DFT results

Formula, Space group, System, Method, Remark, Result, observed
hexagonal close-packed thallium, -, -, vdW-DF-cx, -, volume 28.8 Å³ per atom, "volume 28.04 Å³/atom (5 K, diffraction)"
rocksalt lithium chloride, "Fm-3m, #225", -, HSEsol, -, isotropic shear modulus 24.7 GPa; isotropic Young's modulus 60.5 GPa; isotropic Poisson's ratio 0.223; elastic constant C11 65.0 GPa; elastic constant C12 22.2 GPa; elastic constant C13 22.2 GPa, "shear modulus 19.3 GPa, Young's modulus 47.97 GPa (NaCl structure, polycrystal, 298 K, Voigt-Reuss-Hill average of single-crystal constants, from single-crystal elastic constants), Poisson's ratio 0.244 (single crystal, 300 K), C11 49.27 GPa (B1, single crystal, 298 K, adiabatic), C12 22.8 GPa (single crystal, 300 K)"
CrBr3, R-3, -, PBE+U, -, highest phonon at Γ with LO-TO splitting 295 cm⁻¹, -
Cu2MnAl Heusler alloy, "Fm-3m, #225", -, PBE0, -, spin moment of Mn 4.14 μB, "ordered moment 4 μB (Heusler, for Mn)"
CaFeSi2O6, "C2/c, #15", -, HSE06+D3, -, net moment 0.40 μB per atom, -
Gd2O3, Ia-3, -, HSE06+D3, -, spin moment of Gd 6.87 μB, -
cesium thiocyanate (CsSCN), "Pnma, #62", -, r2SCAN+D4, -, bulk modulus 14 GPa, bulk modulus 13.2 GPa (adiabatic)
galena (PbS), Fm-3m, -, r2SCAN+D3, -, TO phonon at Γ 58.4 cm⁻¹, "zone-centre TO phonon 67 cm⁻¹ (NaCl type, 77 K)"
Na2SrGeS4, "R3c, #161", -, revPBE, -, energy of formation -1.15 eV per atom, -
(NH4)6Sb4(SO4)3F12, "P3, #143", -, BLYP, it relaxed far from the starting structure, electronic permittivity 2.44, -
α-spodumene (LiAlSi2O6), -, -, r2SCAN+D4, -, calculated band gap 6.52 eV, -
ε-iron monosilicide, "P2_13, #198", -, DFT-PBEsol, -, bulk modulus 239 GPa, bulk modulus 178 GPa (X-ray diffraction in a diamond anvil cell)
rocksalt sodium bromide, -, -, r2SCANh, -, lattice constant a 5.950 Å, "a = 5.95 Å (rock salt, X-ray diffraction)"
cubic perovskite thallium manganese chloride, "Pm-3m, #221", -, DFT-r2SCAN, -, spin moment of Mn 4.37 μB, "TlMnCl3 (phase not stated): ordered moment 4.7 μB (for Mn, 4.2 K, neutron diffraction)"
L12 Cu3Au, Pm-3m, -, r2SCANh, -, isotropic shear modulus 48.4 GPa; isotropic Young's modulus 131 GPa; isotropic Poisson's ratio 0.359; elastic constant C11 190 GPa; elastic constant C12 139 GPa; elastic constant C13 139 GPa, "C11 190.7 GPa (fcc, single crystal, ordered), C12 138.3 GPa (single crystal); Cu3Au (fcc, Fm-3m): Young's modulus 114.74 GPa (polycrystal)"
VCo3, P63/mmc, -, rVV10, -, lattice constant a 5.000 Å; lattice constant c 12.191 Å, "a = 5.032, c = 12.27 Å (diffraction)"
potassium tantalate (KTaO3), "Pm-3m, #221", -, optB88-vdW, the highest polar mode's, TO phonon at Γ 526 cm⁻¹, -
tetragonal scheelite BiVO4, I41/a, -, PBE0, -, calculated band gap 4.13 eV, -
NaSb, "P2_1/c, #14", on the r2SCAN+rVV10 structure, an optimally tuned hybrid with spin-orbit coupling, -, calculated least direct gap 1.14 eV, "band gap 0.8 eV (monoclinic, approximate)"
β-dimolybdenum nitride, -, -, revPBE+D3, -, lattice constant a 4.214 Å; lattice constant c 7.856 Å, "a = 4.2, c = 8 Å (diffraction)"
filled skutterudite LaRu4P12, -, -, DFT (LDA), -, bulk modulus 186 GPa, "bulk modulus 172 GPa (powder, high-pressure synchrotron XRD)"
Ba2B10O17, P-1, -, BLYP, it relaxed far from the starting structure, lattice constant a 6.866 Å; lattice constant b 10.316 Å; lattice constant c 10.410 Å; cell angle α 74.84 degrees; cell angle β 82.35 degrees; cell angle γ 71.66 degrees, -
CsDyZnTe3, Cmcm, -, DFT-PBE, -, lattice constant a 4.435 Å; lattice constant b 17.349 Å; lattice constant c 11.730 Å, "a = 4.384, b = 16.709, c = 11.619 Å (153 K, diffraction, on the paper's own axes)"
NbF5, C2/m, -, r2SCAN0, -, calculated least direct gap 8.41 eV, -